First-principles data

monoclinic WO2 in P21/c by GGA-PBE => unit-cell edge length a 5.616 Å, lattice parameter b 4.941 Å, cell parameter along the c axis 5.711 Å, unit-cell angle β 120.79 deg [measured: a = 4.86, c = 2.77 Å (distorted rutile, rutile-type tetragonal cell of distorted structure, on the paper's own axes)]
antifluorite Be2B in Fm-3m by r2SCAN+D3 => C33 277 GPa, C44 147 GPa, C66 147 GPa
cubic Sr(NO3)2 in Pa-3, no. 205 by BLYP => aggregate shear modulus 8.32 GPa, E_iso 22.4 GPa, polycrystalline Poisson's ratio ν 0.348, C11 32.4 GPa, C12 20.6 GPa, C13 20.6 GPa [measured: shear modulus 11.5 GPa (293 K, Hill average of single-crystal elastic constants), Young's modulus 36 GPa (298 K, Hill average of single-crystal elastic constants), Poisson's ratio 0.302 (298 K, Hill average of single-crystal elastic constants), C11 42.55 GPa (293 K, ultrasonic), C12 29.46 GPa (298 K)]
monoclinic Eu2O2(SO4) in C2/c, no. 15 by r2SCAN+D4 => magnetic moment per atom 1.33 μB/atom
ZrAu2 in I4/mmm by MS2 => magnetic moment per atom 0.06 μB/atom
α-Ti by BEEF-vdW => longitudinal sound velocity 6.23 km s⁻¹, shear wave velocity 3.23 km s⁻¹, characteristic Debye temperature Θ 416 K [measured: longitudinal speed of sound 6.07 km/s (polycrystal, 295 K), transverse speed of sound 3.1 km/s (iodide titanium crystal bar), Debye temperature 420 K (α, calorimetric)]
pyrochlore Y2Ti2O7 in Fd-3m, no. 227 by r2SCAN0 => C33 390 GPa, C44 115 GPa, C66 115 GPa [measured: C44 97.2 GPa (at room temperature, by resonant ultrasound spectroscopy, on a single crystal)]
CsLaP4O12 in P21 by GGA-PBEsol => volume 16.4 Å³/atom [measured: volume 16.23 Å³/atom (293 K, diffraction)]
rhombohedral LuCo3 in R-3m, no. 166 by optB86b-vdW => unit-cell edge length a 4.876 Å, cell parameter along the c axis 23.880 Å [measured: a = 4.955, c = 24.101 Å (PuNi3 type, X-ray diffraction)]
monoclinic GeP by revPBE (remark: it relaxed far from the starting structure) => enthalpy of formation -0.04 eV/atom [measured: formation enthalpy -21 kJ/mol (298.15 K)]
monoclinic MoO2 in P21/c, no. 14 by optB88-vdW => magnetic moment per atom 0.00 μB/atom
orthorhombic MoO3 by PBE0 (remark: it relaxed far from the starting structure) => calculated Eg^dir 5.24 eV [measured: MoO3 (orthorhombic alpha-MoO3, Pnma): smallest direct gap 3.2 eV (nanostructure, diffuse reflectance spectroscopy)]
triclinic CuWO4 in P-1 by r2SCAN+D3 => unit-cell edge length a 4.683 Å, lattice parameter b 4.861 Å, cell parameter along the c axis 5.833 Å, unit-cell parameter α 87.96 deg, unit-cell angle β 82.77 deg, unit cell angle ∠(a, b) 87.36 deg [measured: a = 4.709, b = 5.845, c = 4.884 Å (triclinic cuproscheelite, powder x-ray diffraction, on the paper's own axes)]
chalcostibite CuSbS2 in Pnma by r2SCAN+D4 (remark: the highest of several in any direction) => longitudinal-optical (LO) phonon frequency at the Brillouin zone center 349 cm^-1
La4FeSb2Se10 in Pbcm by BLYP => volume 27.9 Å³/atom [measured: volume 25.19 Å³/atom (293 K, diffraction)]
half-Heusler MnNiSb in F-43m, no. 216 by BLYP => magnetic moment per atom 1.33 μB/atom [measured: saturation moment per atom 1.28 μB (C1b)]
sellaite (MgF2) by optB86b-vdW => aggregate shear modulus 51.1 GPa, E_iso 130 GPa, polycrystalline Poisson's ratio ν 0.276, C11 132 GPa, C12 88.3 GPa, C13 59.8 GPa [measured: shear modulus 54.7 GPa, Young's modulus 138 GPa (298 K), Poisson's ratio 0.27, C11 140.2 GPa (sellaite, single crystal), C12 90.03 GPa (single crystal, 300 K), C13 61.5 GPa (tetragonal, single crystal, 298 K)]
hexagonal EuAuSb in P63/mmc, no. 194 by LDA => μ_spin(Eu) 6.80 μB
calcite-type VBO3 by HSE06 => magnetic moment per atom 0.40 μB/atom [measured: saturation moment per atom 0.362 μB (single crystal, static magnetisation)]
MgCu2-type ZrV2 by optB88-vdW => volume 16.4 Å³/atom [measured: volume 17.09 Å³/atom (diffraction)]
PbCl2-type ThS2 in Pnma by HSE06 => enthalpy of formation -2.23 eV/atom [measured: formation enthalpy -626.3 kJ/mol (298 K)]
rutile MnF2 in P42/mnm, no. 136 by r2SCAN+D3 (remark: D3 may have made this false) => volume 12.9 Å³/atom [measured: volume 13.11 Å³/atom (diffraction)]
AgCd2GaS4 in Pmn21, on the r2SCAN structure by PBEsol with ACBN0's U's => calculated band-gap energy 1.80 eV [measured: band gap 2.15 eV (300 K)]
triclinic RuP4, on the r2SCAN structure by DD-r2SCANH with spin-orbit coupling => calculated band-gap energy 1.67 eV [measured: band gap 0.64 eV (h, triclinic, powder, 400 to 550 K, thermal gap, twice the resistivity activation energy, resistivity vs temperature)]